First-principles data

LaBiO$_{2}$I$_{2}$ (P4mm, no. 99), isolated sheet, 3L
functional: HSE06@PBE
remark: doubtful
valence band maximum below the vacuum level: 6.97 eV

ordered Mo$_{0.25}$W$_{0.75}$PBr, isolated sheet
functional: PW91
remark: doubtful: it includes the strain energy of another functional's geometry
mixing enthalpy ΔH$_{mix}$ with respect to MoPBr and WPBr in the same 2D structure: -2.836 meV/atom

Ba$_{2}$SrSi$_{6}$(010) (C2/m, no. 12), t$_{film}$ = 8.0 Å
functional: MACE-MPA-0 (machine-learned potential)
specific surface energy: 0.55 J m⁻²

LaYO$_{3}$ (R32, no. 155), Ba incorporated on the Y sublattice (Ba$_{\mathrm{Y}}$), 1 in every 6 substituted
functional: vdW-DF-C09
remark: doubtful: it includes the strain energy of another functional's geometry
substitution energy: 4.03 eV

CaY2Te2Se2 (P2/m), Bi substituting for Se, 1 in 8
functional: DFT (r2SCAN)
remark: doubtful: it includes the strain energy of another functional's geometry
substitution energy: 3.51 eV

ordered Si$_{2.5}$Ge$_{1.5}$C (Cm, no. 8), neutral C-site vacancy (V$_{\mathrm{C}}$) (site 1 of 2), supercell size: 30 atoms, reference: pure elements
functional: DFT (r2SCAN)
E$_{form}$: 1.28 eV

CaH2O2, neutral Ca vacancy in a sheet, 35-atom cell
functional: DFT-PBE
thickness d from the bottommost to the topmost atom: 4.273 Å
average outward breathing displacement of the defect's nearest neighbours: 0.064 Å
maximum atomic displacement in the host lattice: 1.113 Å

ordered W$_{0.75}$Mo$_{0.25}$Si$_{2}$ (C2/m, no. 12), neutral H interstitial defect (H$_{\mathrm{i}}$), supercell size: 36 atoms, reference: pure elements
functional: PET-MAD-S 1.6 (machine-learned potential)
E$_{form}$: 1.38 eV

alpha-NaHg(001), t$_{film}$ = 8.0 Å
functional: DFT-PBE
density of states within about 0.2 eV of the Fermi energy: 0.451 states/eV per atom

LaPd2Sb2 (P4/nmm), (100) surface, 4.6 Å film
functional: DFT (r2SCAN)
remark: doubtful: it includes the strain energy of another functional's geometry
specific surface energy: 0.67 J m⁻²

MoSnSi (P3212)
functional: DFT-PBEsol
a: 4.905 Å
unit-cell parameter c: 7.003 Å

Zn$_{4}$TiSiO$_{8}$ (F$\bar{4}$3m, no. 216)
functional: DFT-PBEsol
m$_{e}$*: 0.32 m₀

LiCdPtSn(110) (F$\bar{4}$3m, no. 216), t$_{film}$ = 4.6 Å
functional: DFT-PBEsol
vacuum work function: 4.20 eV

Sc4InN5 (I4/mmm)
functional: revPBE
calculated E$_{g}$: 0.27 eV

Pd$_{3}$P (Pnma, no. 62), As incorporated on the P sublattice (As$_{\mathrm{P}}$), 1 in every 8 substituted
functional: DFT-PBEsol
substitution energy: 0.79 eV

GeBiSb$_{3}$Se$_{7}$ (P3m1, no. 156), neutral Se-site vacancy (V$_{\mathrm{Se}}$) (site 5 of 7), supercell size: 36 atoms, reference: pure elements
functional: r²SCAN+rVV10
E$_{form}$: 1.52 eV

ordered CdS$_{0.1}$Se$_{0.9}$ (P1, no. 1), neutral Se-site vacancy (V$_{\mathrm{Se}}$) (site 6 of 9), supercell of 40 atoms
functional: DFT-PBEsol
average outward breathing displacement of the defect's nearest neighbours: -0.275 Å
maximum atomic displacement in the host lattice: 0.801 Å

VO$_{2}$(B)
functional: DFT-PBEsol
magnetization M: 0.33 Bohr magnetons per atom

ZrNCl (R-3m), sheet, 2 layers
functional: PBE+D2
calculated E$_{g}$: 1.84 eV
experimental value: bulk ZrNCl (R-3m): band gap = 3.0 eV

β-Si$_{3}$N$_{4}$ (P6$_{3}$/m, no. 176)
functional: PET-OMAD-S (machine-learned potential)
volume: 10.5 Å³/atom
experimental value: volume = 10.40 Å³/atom (295 K, diffraction)

Li$_{3}$Ga$_{2}$(0001) (R$\bar{3}$m, no. 166), t$_{film}$ = 9.2 Å
functional: DFT (r2SCAN)
density of states within about 0.2 eV of the Fermi energy: 0.403 states/eV per atom

full-Heusler VMn$_{2}$Si(110), t$_{film}$ = 4.0 Å
functional: DFT-PBEsol
remark: doubtful
calculated E$_{g}$: 0.00 eV

InGa2Al3As5P (Cm)
functional: DFT-PBEsol
calculated density: 4.428 g cm⁻³
average nearest-neighbor distance ⟨d$_{NN}$⟩: 2.437 Å
a: 14.98 Å
unit cell dimension b: 4.023 Å
unit-cell parameter c: 9.583 Å
lattice angle β of the conventional cell: 105.8 °

In2Ga2PAs3 (Pmm2)
functional: DFT-PBEsol
a: 4.101 Å
unit cell dimension b: 8.233 Å
unit-cell parameter c: 5.838 Å
calculated density: 5.263 g cm⁻³
average nearest-neighbor distance ⟨d$_{NN}$⟩: 2.471 Å
average distance from Ga to its 4 nearest neighbors: 2.454 Å

cubic Laves phase TiCo$_{2}$
functional: DFT (r2SCAN)
density of states within about 0.4 eV of the Fermi energy: 1.296 states/eV per atom

LiRuGa2 (Fm-3m), (110) surface, 6.4 Å film
functional: optB88-vdW
vacuum work function: 4.54 eV

TiCo$_{2}$Mn(110) (Fm$\bar{3}$m, no. 225), t$_{film}$ = 8.0 Å
functional: DFT (r2SCAN)
remark: doubtful
density of states within about 0.2 eV of the Fermi energy: 0.577 states/eV per atom
spin polarization near the Fermi level: -15.09 %
largest on-site spin moment: 3.608 Bohr magnetons

ordered Mg$_{2}$Si$_{0.5}$Ge$_{0.5}$(101) (P4/mmm, no. 123), t$_{film}$ = 10.9 Å
functional: HSE03
calculated minimum direct band gap: 0.786 eV

Ti$_{3}$Ni$_{3}$GeSi$_{2}$ (P$\bar{6}$, no. 174)
functional: MACE-MPA-0 (machine-learned potential)
ΔH$_{f}$: -0.75 eV per atom

Li2ZnCdP2 (P-4m2), Pb substituting for Li (4-fold site), 25% Pb
functional: WC
calculated electronic gap between occupied and empty levels: 0.000 eV

Mo3Se5Te (Cm), sheet, 2 layers
functional: HSE06@PBE
remark: doubtful
electron affinity (EA): 3.30 eV

ordered Mg$_{0.5}$Zn$_{0.5}$O(11$\bar{2}$0) (R$\bar{3}$m, no. 166), t$_{film}$ = 4.5 Å
functional: MACE-MPA-0 (machine-learned potential)
specific surface energy: 1.79 J m⁻²